DFT results

Hf2N2Se (space group P-3m1), (10-11) surface, slab thickness = 8.4 Å by DFT-r2SCAN -> average nearest-neighbor distance 2.188 angstrom, film thickness measured between the outermost atomic centers 7.125 angstrom, smallest interatomic separation 1.961 angstrom
In3Ga3PAs5 (space group Pmm2), neutral vacant As site (site 1 of 3), 24 atoms per supercell by DFT-r2SCAN (remark: doubtful: the moment doesn't fit the electron count, so bands are partly filled on this k-mesh) -> computed energy of the lowest unoccupied state relative to the highest occupied state 0.000 eV
ordered Sn0.5Ge0.5Se, sheet by HSEsol -> computed band-gap energy 1.44 eV
ceria (CeO2) (space group Fm-3m), neutral O vacancy, 24-atom cell by LAK -> computed widest gap in the density of states around E_F 2.245 eV, computed energy of the lowest unoccupied state relative to the highest occupied state 0.000 eV; vs experiment: undoped CeO2 (cubic, Fm-3m): band gap = 3.2 eV
NiCu (space group P-6m2), (11-20) surface, 6.2 Å film by EAM (force field) -> surface energy per unit area 2.76 J/m²
TiN (space group P6_3/mmc), (10-10) surface, slab thickness = 5.0 Å by DFT-r2SCAN -> work function φ 3.50 eV; vs experiment: TiN (Fm-3m): work function = 3.75 eV
NiSiAs (space group F-43m), (110) surface, slab thickness = 5.9 Å by revPBE (remark: doubtful: it includes the strain energy of another functional's geometry) -> surface energy per unit area 0.47 J/m²
Ga3As2Sb (space group P3m1) by DFT-PBE -> unit cell dimension a 4.188 angstrom, cell parameter along the c axis 10.26 angstrom, ρ_calc 5.125 g/cm^3, average nearest-neighbor distance 2.526 angstrom, smallest interatomic separation 2.494 angstrom
Ba5SrO6 (space group C2/m), substitutional K on the Ba site (site 1 of 3), on 1 of 10 sublattice sites by DFT-PBEsol (remark: doubtful: the moment doesn't fit the electron count, so bands are partly filled on this k-mesh) -> total magnetic moment per cell 0.684 μ_B, largest on-site spin moment 0.083 μ_B
TiPdGe (space group P-62m), (10-10) surface, slab thickness = 15.1 Å by DFT-PBEsol -> electronic density of states near the Fermi level (within about 0.2 eV) 0.753 states/eV per atom
MgCd4ZnTe6 (space group Cm), substitutional In on the Cd site (site 4 of 4), on 1 of 12 sublattice sites by revPBE (remark: doubtful: it includes the strain energy of another functional's geometry) -> ΔE_sub 0.62 eV
ordered Mg0.375Zn0.625Te (space group Pmm2), neutral vacant Te site (site 5 of 5), 32 atoms per supercell by DFT-PBEsol -> computed widest gap in the density of states around E_F 1.108 eV, computed energy of the lowest unoccupied state relative to the highest occupied state 1.108 eV
LiNiP2O7 (space group C2), neutral O vacancy (site 2 of 4), 33-atom cell by DFT-PBEsol -> electronic density of states near the Fermi level (within about 0.4 eV) 0.379 states/eV per atom, near-E_F spin polarization -49.59 %, total magnetic moment per cell 4.68 μ_B, largest on-site spin moment 1.666 μ_B
epsilon-ZrH2 (space group I4/mmm), neutral interstitial B atom, 24 atoms per supercell by optB86b-vdW -> electronic density of states near the Fermi level (within about 0.4 eV) 0.281 states/eV per atom
CsOs2O6 (space group I4_1/amd), substitutional N on the O site, on 1 of 24 sublattice sites by DFT-r2SCAN -> ΔE_sub 2.23 eV
LaYPt4Si4 (space group Cmmm), neutral Pt vacancy (site 1 of 2), 30-atom cell, from the pure elements by PET-OMat-S (machine-learned potential) -> E_form 2.90 eV
ordered Ge0.1Si0.9 (space group Cm), substitutional B on the Si site (site 3 of 9), on 1 of 27 sublattice sites by DFT-r2SCAN (remark: doubtful) -> ΔE_sub 0.81 eV
Ti2NbN3 (space group I4/mmm), (001) surface, slab thickness = 12.9 Å by PET-OMat-S (machine-learned potential) -> surface energy per unit area 1.16 J/m²
CoCu2 (space group I4/mmm), (001) surface, slab thickness = 11.2 Å by DFT-PBE -> magnetic moment 0.55 μB per atom
In2Ga2SSe3 (space group Cm), sheet, 1 layer by PBE0@PBE (remark: doubtful) -> E_vac − E_CBM 3.62 eV
Sr3Ir2O7 (space group Ccce), neutral Ir vacancy, 48-atom cell by DFT-PBE (remark: doubtful) -> electronic density of states near the Fermi level (within about 0.4 eV) 0.616 states/eV per atom
Cs5AgSeS2 (space group Cm) by PET-OMAD-S+D3(BJ) (machine-learned potential) -> E_form -0.95 eV per atom
Pb6SSe5 (space group C2/m), (010) surface, slab thickness = 13.1 Å by MACE-MPA-0 (machine-learned potential) -> surface energy per unit area 0.24 J/m²
Ti2Ag (space group I4/mmm), (001) surface, 11.9 Å film by PET-MAD-S 1.6 (machine-learned potential) -> surface energy per unit area 3.10 J/m²
Au, neutral single vacancy, 27 atoms per supercell by DFT-PBE (remark: doubtful: the k-mesh, or the interpolation on it, may be too coarse) -> electronic density of states near the Fermi level (within about 0.4 eV) 0.235 states/eV per atom
MnBi (space group P6_3/mmc), (10-10) surface, slab thickness = 14.9 Å by DFT (LDA) (remark: doubtful: it includes the strain energy of another functional's geometry) -> surface energy per unit area 0.97 J/m²
KSbS2 (space group C2/c), (001) surface, slab thickness = 5.9 Å by r2SCAN+rVV10 -> computed minimum direct energy gap 1.712 eV; vs experiment: bulk KSbS2 (C2/c): band gap = 1.67 eV (polycrystal, 300 K, database entry flagged as not calculated)
AgCrS2 (space group R3m), (11-20) surface, slab thickness = 6.9 Å by DFT-PBEsol -> ionization potential (IP) 4.81 eV
PdSeS (space group P2_1/c), (010) surface, slab thickness = 11.5 Å by DFT (LDA) (remark: doubtful: it includes the strain energy of another functional's geometry) -> surface energy per unit area 0.76 J/m²
CaGa (space group Cmcm), (100) surface, 3.9 Å film by DFT-PBEsol -> surface energy per unit area 0.74 J/m²
ordered TiSi0.5Ge0.5O4 (space group Immm), substitutional Er on the Ti site, on 1 of 6 sublattice sites by DFT-PBEsol -> computed widest gap in the density of states around E_F 0.896 eV, computed energy of the lowest unoccupied state relative to the highest occupied state 0.000 eV
ordered Al0.75Ga0.25P (space group P-43m) by revPBE -> volume 21.3 Å³ per atom